Calculated properties

| compound | symmetry | system | observed | theory | volume [Å³ per atom] |
|---|---|---|---|---|---|
| B2 NiTi | Pm-3m | under an applied pressure of 4 GPa | NiTi (P21/m) at ambient pressure: volume = 13.73 Å³/atom (diffraction) | vdW-DF-cx | 13 |
| V2Mn3Au | P63/mmc | - | - | HSE06 | 13 |
| RhCo3Al4 | P4/mmm | +2.25% uniaxial strain along [001] | - | SOGGA | 12 |
| TaWMo2C4 | P3m1 | under an applied pressure of 3 GPa | - | MACE-MPA-0 (machine-learned potential) | 11 |